Computed values

With r²SCAN shifted to the HSE06 gap+SOC, we obtain for PtHI (Ama2) a real part of the refractive index for E ∥ a at 589 nm of 4.59, a n (E ∥ b, λ = 589 nm) of 3.51 and a n$_c$(589 nm) of 2.40.
Calculations on KTl$_2$NpF$_8$ (I$\bar{4}$m2) with r²SCAN shifted to the HSE06 gap yield an ordinary refractive index at 589 nm of 2.03 and a n$_c$(589 nm) of 2.14.
Calculations on SrCrTeO$_6$ (P312) with r²SCAN shifted to the HSE06 gap yield an ordinary refractive index at 589 nm of 2.02 and a n$_c$(589 nm) of 1.89.
Calculations on HgMo(SO4)2 (R-3) with r²SCAN+U shifted to the HSE06 gap yield an ordinary refractive index at 589 nm of 1.58 and a n$_c$(589 nm) of 1.62.
With r²SCAN shifted to the HSE06 gap, we obtain for 4H-carborundum (P6$_3$mc) an ordinary refractive index at 589 nm of 2.55 and a n$_c$(589 nm) of 2.60. Experimentally, it has a refractive index of 2.6365 (4H, at 671 nm, in the basal plane) and a refractive index of 2.7119 (4-layer polytype, at 589.3 nm, along c, 300 K, Shaffer's dispersion data).
Calculations on CsGaBr$_3$ (P2$_1$/c) with r²SCAN+rVV10 shifted to the HSE06 gap yield a n (E ∥ b, λ = 589 nm) of 1.84, a refractive index n for 589 nm light polarised nearly normal to the b–c plane of 1.85 and a RI at 589 nm (6° from the c axis) of 1.86.
Calculations on Sr$_3$RuN$_3$ (Cmcm) with r²SCAN shifted to the HSE06 gap yield a real part of the refractive index for E ∥ a at 589 nm of 2.28, a n (E ∥ b, λ = 589 nm) of 2.33 and a n$_c$(589 nm) of 2.18.
With r²SCAN+rVV10 shifted to the HSE06 gap, we obtain for K$_2$CdI$_2$F$_2$ (I4/mmm) an ordinary refractive index at 589 nm of 1.79 and a n$_c$(589 nm) of 1.97.
Calculations on C$_9$H$_{10}$Br$_3$NO (P$\bar{1}$) with r²SCAN+rVV10 shifted to the HSE06 gap yield an index of refraction at 589 nm along a principal axis tilted 21° from a of 1.70, a RI at 589 nm (42° from the c axis) of 1.82 and a refractive index at 589 nm in a direction 38° from the b axis of 1.90.
With r²SCAN shifted to the HSE06 gap+SOC, we obtain for Tl$_5$AtF$_8$ (I$\bar{4}$) an ordinary refractive index at 589 nm of 2.03 and a n$_c$(589 nm) of 1.95.
With r²SCAN+rVV10 shifted to the HSE06 gap, we obtain for C$_{20}$H$_{10}$Cl$_2$N$_2$ (C2/c) an index of refraction at 589 nm along a principal axis tilted 26° from a of 1.57, a RI at 589 nm (21° from the c axis) of 2.29 and a n (E ∥ b, λ = 589 nm) of 2.75.
With r²SCAN+U shifted to the HSE06 gap, we obtain for Ni$_2$MnF$_6$ (P$\bar{3}$1m) an ordinary refractive index at 589 nm of 1.57 and a n$_c$(589 nm) of 1.55.